First-principles data

| compound | symmetry | functional | volume per atom [Å^3/atom] | experiment |
|---|---|---|---|---|
| LaMg3P3 | R-3 | r2SCAN meta-GGA | 23.9 | - |
| Nb2CoGa3 | P6_3/mmc | r2SCAN meta-GGA | 14.6 | - |
| Sr2In7Ge | P-4m2 | r2SCAN meta-GGA | 28.7 | - |
| CsLi3Ca4Br12 | Im-3 | r²SCAN+rVV10 | 30.0 | - |
| CsCeCo2Cl8 | R-3 | r²SCAN+U+rVV10 | 28.1 | - |
| SrCdInBr5 | C2/c | r²SCAN+rVV10 | 36.3 | - |
| Zr6MnGe2 | P-62m | r2SCAN meta-GGA | 20.2 | - |
| Ni2Cu3Ga | Cmcm | r2SCAN meta-GGA | 11.4 | - |
| Na3Nd2YTe6 | C2/m | r²SCAN+rVV10 | 32.3 | - |
| Rb3TbY2Te6 | C2/m | r²SCAN+rVV10 | 36.8 | - |
| Y4PSe3 | Cmmm | r2SCAN meta-GGA | 23.8 | - |
| Ca5MgZn6 | Immm | r2SCAN meta-GGA | 23.1 | - |
| CsCu2BrCl2 | P2_1/m | r²SCAN+rVV10 | 25.5 | - |
| spinel CdAl2S4 | Fd-3m | r2SCAN meta-GGA | 19.5 | CdAl2S4 (I-4): volume = 22.82 Å³/atom (diffraction) |
| Co2NiIr | I-4m2 | r2SCAN meta-GGA | 11.8 | - |
| Ba3Pa2PuAs6 | C2/m | r²SCAN+rVV10 | 29.9 | - |
| La4Co2Pd | I-42d | r2SCAN meta-GGA | 25.1 | - |
| BaMnF4 | I4_1/amd | r²SCAN+U | 20.0 | BaMnF4 (Cmc21): volume = 15.93 Å³/atom (255 K, diffraction) |
| C12H11BrO4 | P-1 | r²SCAN+rVV10 | 9.6 | - |
| NaGa2PaI8 | P2/m | r²SCAN+rVV10 | 40.6 | - |
| CrCl2F4 | C2/m | r²SCAN+rVV10 | 15.1 | - |
| RbTa3O6(SeO3)2 | P-3m1 | r2SCAN meta-GGA | 15.2 | - |
| NaSi6 | Cmcm | r2SCAN meta-GGA | 19.0 | - |
| In(OH)3 | R-3 | r2SCAN meta-GGA | 9.1 | - |
| Rb2CdThS4 | P2/m | r²SCAN+rVV10 | 27.6 | - |
| FeIn2Se4 | I-42m | r²SCAN+rVV10 | 27.2 | - |
| Zn2Ga4Sn | C2/m | r2SCAN meta-GGA | 18.4 | - |
| CaRhAl4 | Pmma | r2SCAN meta-GGA | 18.4 | - |
| Lu2Ni17 | P6_3/mmc | r2SCAN meta-GGA | 12.0 | - |
| PbGa2Br8 | C2/m | r²SCAN+rVV10 | 34.1 | - |
| RbTlCo2Br6 | C2/c | r²SCAN+U+rVV10 | 32.7 | - |
| SrRhNpO6 | P-31c | r2SCAN meta-GGA | 14.7 | - |